DFT results

Within DFT (r2SCAN), cesium molybdenum nitride (Cs₃Mo₂N₅) (I4₁) is found to have a bulk modulus of 36 GPa. Within DFT (r2SCAN), cubic perovskite SrFeO3 (Pm-3m) is found to have a highest magnetic moment on any atom of 3.21 μB, a saturation magnetisation μ_0M_s of 0.82 T, a Fermi-level spin polarization magnitude of 13 % and an energy by which FM order is favored over the best competing order of 7 meV per magnetic atom. When it is measured, the ordered moment is 2.7 μB (perovskite, for Fe, 77 K, helical spin structure) and the saturation moment per atom is 0.7 μB (in a saturating field, 4 K, pulsed-field magnetization along [111]). Ag₂BeGeO₄ (Pc) (temperature: 300, bands: hse06, carriers: holes, doping: 19) was studied in strained cells' stresses (r²SCAN), where its longitudinal modulus used as AMSET input equals 160 GPa. Sc3ZrO (Cm) (compare: mixture) was studied in RPBE, where its V0 (RPBE) equals 19.79 A^3/atom, its E_form (GGA-RPBE) equals -1.076 eV atom⁻¹ and its maximum local magnetic moment (RPBE) equals 0.00 μB. Ga4P3N (Amm2) was studied in r²SCAN+rVV10, where its MFP below which phonons contribute 50% of κ_lat at 300 K (r²SCAN, BTE) equals 149.2 nm and its relative weight of four-phonon processes in the scattering of heat-conducting phonons at 300 K (r2SCAN Boltzmann transport) equals 12.1 %. Within DFT (r2SCAN), calcium yttrium oxide (Ca₂YO₃) (Immm) is found to have a volumetric mass density of 4.39 g/cm3, an energy above the lowest-energy combination of other phases of 97 meV atom⁻¹, an energy of cohesion of 5.93 eV atom⁻¹ and an electronic DOS g(EF) of 0.23 per eV per atom. BiTiNbO6 (P1) was studied in hybrid DFT (HSE06), where its computed direct band gap equals 3.84 eV, its computed electronic band gap Eg with SOC included equals 3.48 eV, its volumetric mass density equals 6.14 g/cm3 and its energy above the lowest-energy combination of other phases equals 7 meV atom⁻¹. copper chromium vanadium sulfide (CuCrVS₄) (Imma) was studied in DFT (r2SCAN), where its formation energy equals -0.96 eV atom⁻¹. niobium molybdenum tin germanide (Nb₃Mo₃SnGe) (R3) was studied in DFT (r2SCAN), where its volume equals 16.7 A^3/atom. copper magnesium gallium telluride (CuMg₂GaTe₄) (I-42m) was studied in DFT (r2SCAN), where its formation energy equals -0.67 eV atom⁻¹. Within DFT (r2SCAN), the (021) surface of brookite TiO2 (Pbca) is found to have an ionisation energy of 7.66 eV. As measured, TiO2 (anatase, I41/amd) has an ionisation energy of 7.3 eV (valence band maximum relative to vacuum). Within hybrid DFT (HSE06), PrAlO3 (R-3c) (remark: 4f levels left out) is found to have a computed band gap of 5.44 eV. Within r²SCAN+rVV10, sodium silver phosphide (Na₂AgP) (Cmcm) is found to have a volumetric mass density of 3.64 g/cm3, an energy above the lowest-energy combination of other phases of -48 meV atom⁻¹ and an energy of cohesion of 2.66 eV atom⁻¹. Within r²SCAN+U, beta-chromium(III) phosphate is found to have a mean free path at which the normalized cumulative κph reaches 0.5 at 300 K in r²SCAN+U BTE calculations of 74.9 nm and a r2SCAN+U BTE 4ph share of heat-carrying phonon scattering at T = 300 K of 2.9 %. high-temperature V3O5 (C2/c) was studied in DFT (r2SCAN), where its bulk modulus equals 222 GPa. Measurements on V3O5 (P2/c) find a bulk modulus of 269 GPa (single crystal, isothermal, linear PV fit, diamond anvil cell XRD). defect chalcopyrite Al₂HgS₄ was studied in the Bethe-Salpeter equation for an X-ray absorption spectrum (on r²SCAN's bands), where its σ_abs at the first S K-edge XAS peak (BSE) equals 0.14 Mb. Within DFT (r2SCAN), cubic RbClO4 (F-43m) is found to have a net magnetic moment μ of 0.00 μB per atom. NiSeO₄ (nickel selenate) (Cmcm) was studied in r²SCAN+U, where its mean free path at which the normalized cumulative κph reaches 0.5 at 300 K in r²SCAN+U BTE calculations equals 38.4 nm and its r2SCAN+U BTE 4ph share of heat-carrying phonon scattering at T = 300 K equals 4.0 %. Within hybrid DFT (HSE06), Mg3HgTe4 (P-43m) is found to have a computed direct band gap of 1.99 eV. Within r²SCAN+rVV10, Hf2Ti2C3 (C2/m) is found to have a volumetric mass density of 8.97 g/cm3, an energy above the lowest-energy combination of other phases of 14 meV atom⁻¹, an energy of cohesion of 7.60 eV atom⁻¹ and an electronic DOS g(EF) of 0.34 per eV per atom. Within HSE06 with independent particles, GaVO₄ (gallium vanadate) (I-4) is found to have an Abbe value based on the HSE06 electronic structure of 26.5 and a HSE06 high-frequency dielectric constant in the independent-particle approximation of 2.70. Na₂ReBr₆ (sodium hexabromorhenate) (P2₁/c) was studied in r²SCAN+rVV10, where its volume equals 27.2 A^3/atom. Within DFT (r2SCAN), barium bismuth sulfide (Ba₄BiS₂) (Cmcm) is found to have a volume of 39.6 A^3/atom. intermetallic Sc₂Pt₄Al₃(1 3 0) surface (Cmce) was studied in DFT (r2SCAN), where its workfunction equals 4.21 eV. Bi₂Se₅Te (Cmcm) was studied in r²SCAN+D4, with independent particles, where its imaginary refractive index k of the film at 365 nm equals 2.32 and its thin-film refractive index (n) at λ = 365 nm equals 2.46. Within DFT (r2SCAN), iron boride (Fe₃B₂) (P4/mbm) is found to have a highest magnetic moment on any atom of 2.67 μB, a saturation magnetisation μ_0M_s of 1.90 T, a Fermi-level spin polarization magnitude of 32 % and an energy by which FM order is favored over the best competing order of 125 meV per magnetic atom. Within r²SCAN+rVV10, the (10-2) surface of Pb2P2Se6 (P21/c) is found to have a γ_surf of 0.28 J/m^2. Within DFT (r2SCAN), copper zinc gallium telluride (CuZn₂GaTe₄) (I-42m) is found to have a volumetric mass density of 5.76 g/cm3, an energy above the lowest-energy combination of other phases of 5 meV atom⁻¹ and an energy of cohesion of 2.79 eV atom⁻¹. Within r²SCAN with independent particles and HSE06's gap, at 589 nm, GeSe₂ (germanium diselenide) (Fdd2) (gap: HSE06, wavelength: 589, thickness: 500) is found to have a refractive index at 589 nm (for photon energies below the direct gap) of 2.80 and a refractive-index anisotropy Δn at 589 nm (when below the direct energy gap) of 0.096. Within a photodiode's simulation (drift-diffusion, with HSE06's gap and AMSET on r²SCAN's bands), BPSi₂ (I-42d) is found to have a photodiode cut-off frequency of 84.36 GHz, an efficiency-bandwidth product of 1.96 GHz, a saturation photocurrent density of 8946.2 A/cm² and a photodiode quantum efficiency (QE) at 580 nm of 2 %. Within DFT (r2SCAN), lithium magnesium cadmium phosphide (Li₂MgCdP₂) (P-4m2) is found to have a rigidity modulus of 43 GPa and a Young's modulus of 104 GPa. Hf2Zr2C3O (C2/m) was studied in DFT (r2SCAN), where its rigidity modulus equals 171 GPa and its Young's modulus equals 412 GPa.